Computed values

At the vdW-DF3-opt2 level, β-Ge₃N₄ shows a volume of 13 Å³/atom.
As measured, Co (P63/mmc) has a bulk modulus of 191.4 GPa (isothermal). According to BLYP, hcp Co in P63/mmc has a bulk modulus of 188 GPa.
When CdSe (wurtzite, P63mc) is measured, the bulk modulus is 53 GPa. According to PBE0, sphalerite-type CdSe has a bulk modulus of 51 GPa.
At the PBE0 level, SrCd2Sb2 in P-3m1 shows a formation energy of -0.6 eV/atom.
According to r2SCAN+rVV10, cubic Laves phase LuFe₂ has a formation energy of -0.1 eV/atom.
According to MS2, RbCuZrS3 in Cmcm has a volume of 22 Å³/atom.
According to B3LYP, cotunnite-type BaH₂ has a calculated band gap of 4.6 eV.
When LiCaAlF6 (P-31c) is measured, the volume is 11.57 Å³/atom (diffraction). At the revPBE level, LiCaAlF6 in P-31c shows a volume of 13 Å³/atom.
Measurements on Bi4Si3O12 (I-43d) find a volume of 14.32 Å³/atom (diffraction). According to revTPSS, Bi₄Si₃O₁₂ in I4̄3d has a volume of 14 Å³/atom.
Experimentally, GaN (P63mc) has a zone-centre LO phonon of 744 cm⁻¹ (wurtzite, single crystal, A1). At the HSEsol level, wurtzite GaN in P6₃mc shows a highest phonon at Γ with LO-TO splitting of 766 cm⁻¹.
Experiment gives ZrNi (Cmcm) a Debye temperature of 270 K (CrB type). At the optB86b-vdW level, B33 ZrNi shows a longitudinal speed of sound of 5.13 km/s, a transverse speed of sound of 2.27 km/s and a Debye temperature of 294 K.
In experiments on LiH (Fm-3m), the electronic permittivity is 3.61. At the PBEsol level, NaCl-type LiH (on the r2SCAN structure) (remark: on the structure from r²SCAN) shows an electronic permittivity of 4.65.
In experiments on BaTiO3 (Pm-3m), the bulk modulus is 200 GPa (cubic perovskite). At the PBE0 level, cubic BaTiO3 in Pm-3m shows a bulk modulus of 187 GPa.
When P4S3 (Pnma) is measured, a = 10.456, b = 9.548, c = 13.625 Å (diffraction, on the paper's own axes). According to optB88-vdW, α-P4S3 in Pnma has a lattice constant a of 10.533 Å, a lattice constant b of 9.618 Å and a lattice constant c of 13.642 Å.
In the lab, Fe2GeO4 (Fd-3m) shows an optical gap of 2.3 eV (spinel, single crystal, approximate, optical absorption edge). At the HISS level, Fe₂GeO₄ in Fd3̄m (on the r2SCAN+U structure) shows a calculated least direct gap of 3.57 eV.
According to vdW-DF2, Na₂ZnSn₂S₆ in Fdd2 has a formation energy of -0.8 eV/atom.
According to r2SCAN with independent particles and HSE06's gap, scheelite-type BaMoO₄ in I4₁/a (on the r2SCAN structure) has an electronic permittivity of 3.76.
According to PBE+D3, Zr3Al in Pm-3m has an elastic constant C33 of 158 GPa, an elastic constant C44 of 82.0 GPa and an elastic constant C66 of 82.0 GPa.
According to HSEsol, perovskite GdScO₃ has a calculated least direct gap of 6.21 eV.
According to rev-vdW-DF2, perovskite KCoF3 in Pm-3m has a formation energy of -2.3 eV/atom.
Measurements on SnS2 (P-3m1) find a band gap of 2.48 eV (2H polytype, hexagonal layered, single crystal, 0 K, FTIR optical absorption). At the G₀W₀@PBE level, 2H-SnS₂ in P3̄m1 (on the r2SCAN+rVV10 structure) shows a calculated band gap of 2.4 eV.
As measured, Ni3TeO6 (R3) has a formation enthalpy of -1265 kJ/mol (powder, 298 K, transpiration vapour pressure). According to LAK, Ni₃TeO₆ in R3 has a formation energy of -1.4 eV/atom.
According to SCAN, scheelite-type BaWO4 in I41/a has an elastic constant C33 of 82.5 GPa, an elastic constant C44 of 29.6 GPa and an elastic constant C66 of 40.1 GPa.
At the r2SCAN+D4 level, α-VIr in Cmmm shows a magnetic moment of 0.0 μB/atom.